Within r²SCAN+rVV10, Pb2SbTe2 [R-3m] (no spin) is found to have a calculated VBM–CBM gap of 0.2 eV. Fe2BeB2 [P4/mbm] was studied in DFT (PBEsol), where its maximum local magnetic moment equals 0.98 μB, its magnetisation μ_0M equals 0.60 T, its abs(P(E_F)) equals 80 % and its min(E_non-FM) − E_FM equals 21 meV per magnetic atom. NiSeS [P2/m] was studied in r2SCAN meta-GGA, where its maximum local magnetic moment equals 1.26 μB, its magnetisation μ_0M equals 0.00 T, its abs(P(E_F)) equals 0.0 % and its min(E_non-FM) − E_FM equals -126 meV per magnetic atom. Within r2SCAN meta-GGA, t-hafnium dioxide (gap: HSE06, wavelength: 589, thickness: 500) is found to have a calculated Kane parameter E_p for the transition across the lowest direct bandgap of 2.75 eV. Cu2Y2O5 [Pna21] was studied in r2SCAN meta-GGA, where its mass per unit volume equals 5.42 g/cc, its decomposition energy (negative if stable) equals 31 meV/atom and its atomization energy per atom equals 5.82 eV/atom. Within HSE06 hybrid DFT, α-AlF3 [R-3c] is found to have an atomic volume of 11 Å^3/atom. Experimentally, AlF3 (R-3c) has a volume of 10.90 Å³/atom (diffraction). Fe2GdB2 [I4/mmm] was studied in r2SCAN meta-GGA, where its net magnetic moment μ equals 0.8 Bohr magnetons per atom. MnCd2CaTe4 [Pmn21] was studied in r²SCAN+rVV10, where its ΔE_f equals -0.8 eV/atom. Within r²SCAN+rVV10, Nb2NaSe4 [P3m1] is found to have a net magnetic moment μ of 0.0 Bohr magnetons per atom. Within r2SCAN meta-GGA, GdLuPd2 [Fm-3m] is found to have a G-modulus of 32.2 GPa and a Young's modulus E of 87 GPa. Within r²SCAN+U, RhCoLa2O6 [C2/m] is found to have a mass per unit volume of 7.21 g/cc, a decomposition energy (negative if stable) of -1 meV/atom and a D(E_F) of 0.07 per eV per atom. Within r²SCAN+rVV10, Li7AsSe2 [I4/mmm] is found to have an atomic volume of 16 Å^3/atom.